Calculated properties

We ran HSE06 hybrid DFT on FeLaGe$_3$ (space group I4mm, No. 107) (under biaxial strain of -0.75% in the (001) plane) and found that its lowest optical phonon at the zone centre (negative if imaginary) is 102.6 cm⁻¹.

We ran r2SCAN meta-GGA on BiMgRb (space group P4/nmm, No. 129) and found that its volume is 35.9 Å³ per atom.

When cubic Laves phase Cr$_2$Nb (under biaxial strain of +0.5% in the (001) plane) is calculated with HSE06 hybrid DFT, the volume is 13.5 Å³ per atom. In experiments on unstrained Cr2Nb (Fd-3m), the volume is 14.13 Å³/atom (diffraction).

We ran optB88-vdW on Mo$_2$TaS$_2$Se$_4$ (space group P3m1, No. 156) and found that its density of states within about 0.2 eV of the Fermi level is 0.500 states/eV per atom.

When TaKF$_6$ (space group R-3, No. 148) is calculated with rev-vdW-DF2, the volume is 23.5 Å³ per atom.

When Pt$_2$FeCr (space group I-4m2, No. 119) is calculated with TM, the volume is 13.7 Å³ per atom.

We ran r2SCAN meta-GGA on ZnCo$_2$ZrHf (space group Imm2, No. 44) (+2.25% uniaxial strain parallel to [010]) and found that its lattice constant a is 3.992 Å, its lattice constant b is 5.295 Å, its lattice constant c is 7.356 Å, its density is 9.676 g/cm³, its mean distance to the nearest neighbour is 2.481 Å and its shortest distance from Hf to its first shell of neighbours is 2.624 Å.

We ran r²SCAN+D3(BJ) on MoZrS$_3$Te (space group P3m1, No. 156) (P = 4 GPa) and found that its magnetic moment is 0.13 μB per atom.

We ran sX-LDA on AlGaNP (space group R3m, No. 160) (P = 4 GPa) and found that its theoretical band gap is 0.00 eV.

When CsGeAs (space group P3m1, No. 156) is calculated with sX-LDA, the theoretical band gap is 0.41 eV.

When D022 VNi3 (space group I4/mmm) (+1.6% uniaxial strain along [001], other dimensions held) is calculated with MEAM (force field), the energy relative to the unstrained cell is 3.238 meV/atom and the uniaxial stress, positive in tension is 5.461 GPa.

When SnSrO$_3$ (space group R-3c, No. 167) is calculated with DFT (PBEsol), the theoretical band gap is 1.92 eV. As measured, SnSrO3 (perovskite, Pnma) has an optical gap of 4.06 eV.

We ran DFT (PBEsol) on Ba$_5$Se$_4$Te (space group I4/m, No. 87) and found that its elastic constant C13 is 12.45 GPa, its elastic constant C33 is 88.78 GPa, its elastic constant C44 is 14.26 GPa, its Poisson's ratio (Hill average) is 0.263, its longitudinal speed of sound in a polycrystal is 3.603 km/s and its transverse speed of sound in a polycrystal is 2.045 km/s.

When CdHg2BeTe4 (space group I-4) is calculated with SG4, the formation energy is -0.20 eV per atom.

We ran HSE06 hybrid DFT on AgPtZrMg (space group F-43m, No. 216) and found that its lowest optical phonon at the zone centre (negative if imaginary) is 65.94 cm⁻¹.

We ran DFT-LDA on Rh$_2$PdNi$_3$Ca$_6$ (space group Immm, No. 71) and found that its theoretical band gap is 0.00 eV.